DFT results

Task: estimate the r2SCAN meta-GGA result for the (101) surface of Zn8Be8Ge15RuN32 [P-4].
Answer: surface energy per unit area 2.0 J/m²

Task: estimate the a Pourbaix diagram (r2SCAN+U, with tabulated energies of ions and oxides) result for Fe2GeO4 [Fd-3m] (pH: 7).
Answer: Gibbs free energy relative to the stable Pourbaix phases at 1.23 V and pH 7 0.28 eV per atom, fraction of atoms, not counting oxygen and hydrogen, that pass into solution or the gas phase at pH 7 and a potential of 1.23 V 33 % and volume of O-bearing solid corrosion products normalized to the volume of material consumed (pH 7, 1.23 V) 0.7